DFT results

OFR2 run on Nb₃B₂ (space group P4/mbm), +2% uniaxial strain parallel to [110] finished: mean density of states in a window of roughly ±0.2 eV centred on EF = 0.271 states/eV per atom
PET-OMat-S (machine-learned potential) run on PtB (platinum monoboride) (space group I4/mmm), +5.4% shear deformation between [110] and [001] finished: strain energy = 6.469 meV atom⁻¹, shear stress = 2.717 GPa
GFN1-xTB (tight binding) run on AuRh₇ (space group Fm3̄m) finished: modulus of rigidity (Hill average) = 52.49 GPa, modulus of elasticity (Hill average) = 143.6 GPa, C11 = 259.9 GPa, C12 = 142.2 GPa, C44 = 48.64 GPa, VRH Poisson's ratio = 0.368
vdW-DF3-opt1 run on TaNbSe (space group P4mm) finished: calculated Eg = 0.0 eV
HSE06+D3(BJ) run on BrI (space group Cmcm), input geometry: Cmc2_1, No. 36 (remark: doubtful: it includes the strain energy of another functional's geometry) finished: ΔE relative to Cmcm = 0.23 meV atom⁻¹
HSE06+D3(BJ) run on HfTi₄Se₁₀ (space group P3̄m1) (remark: doubtful) finished: calculated smallest direct gap = 0.726 eV
r²SCAN+SOC run on Ga₄NP₂As (space group Pmm2) finished: cell volume per atom = 18 Å³/atom
MACE-MPA-0 (machine-learned potential) run on Ca₃GeO₅ (space group P4̄3m) finished: ΔEf = -2.7 eV per atom
PET-OMAD-S (machine-learned potential) run on InGaAl8As4P6 (space group Pm), -1.5% biaxial strain in the (001) plane finished: strain energy = 4.960 meV atom⁻¹, mean in-plane normal stress in the tension-positive convention = -2.492 GPa
r²SCAN+rVV10 run on HfTe₅ (hafnium pentatelluride) (space group Cmcm) finished: ΔEf = -0.5 eV per atom
r²SCAN run on CsTaCl6 (space group C2/m) finished: ΔEf = -1.8 eV per atom [experiment: CsTaCl6 (phase not stated): formation enthalpy -1410 kJ/mol (single crystal, 298 K)]
rev-vdW-DF2 run on 1T-tantalum disulfide, -1.5% uniaxial strain parallel to [112̄0] finished: cell volume per atom = 19 Å³/atom [experiment: unstrained TaS2 (Fmm2): volume 35.06 Å³/atom (diffraction)]
rigid-ion Morse (force field) run on tetragonal calcium titanate perovskite, under biaxial strain of -4.5% in the (001) plane, other dimensions fixed finished: strain energy = 65.12 meV atom⁻¹, mean in-plane normal stress in the tension-positive convention = -23.21 GPa
HSEsol run on TaHfW2 (space group Fm-3m), on the lattice of TaNbW2 finished: calculated Eg = 0.0 eV
PET-OMat-S (machine-learned potential) run on La₂PtAuGa₄Al₈ (space group I4/mmm) finished: cell volume per atom = 20 Å³/atom
GGA-PBEsol run on TiNb₂Ru₄Al (space group R3m), R3m configuration, 50% heteroatomic pairs finished: cell volume per atom = 15 Å³/atom
HSE06+D3 run on monoclinic benzene (C₆H₆), under 0.5 GPa (remark: doubtful) finished: direction-averaged hole mass mh (harmonic mean) = 2.333 mₑ
GGA-PBEsol run on Cs₂Ca₂PAs (space group P4mm) finished: Debye temperature (elastic) = 185.9 K
SevenNet-0 (machine-learned potential) run on Bi₄Se₃Te₃ (space group R3̄m) (remark: doubtful: it includes the strain energy of another functional's geometry) finished: ΔEf = -0.3 eV per atom
GAM run on Co₇Ga₃ (space group C2/m) finished: mean density of states in a window of roughly ±0.2 eV centred on EF = 0.988 states/eV per atom, spin polarization around the Fermi energy = -60.53 %, largest local magnetic moment (spin contribution) = 1.918 μ_B
GGA-PBEsol run on RbMgNaTe₂ (space group I4̄m2) finished: incompressibility = 17 GPa
GGA-PBEsol run on Ca₄FeNi₂C₅ (space group C2/m), biaxially strained by +3% in the (001) plane (remark: not the ground state; doubtful) finished: strain energy = 8.107 meV atom⁻¹
vdW-DF3-opt2 run on SrAg₄ (space group I4/mmm) finished: ΔEf = -0.1 eV per atom
PET-OMAD-S (machine-learned potential) run on Cu₂CdSnSe₃Te (space group Aem2) finished: cell volume per atom = 25 Å³/atom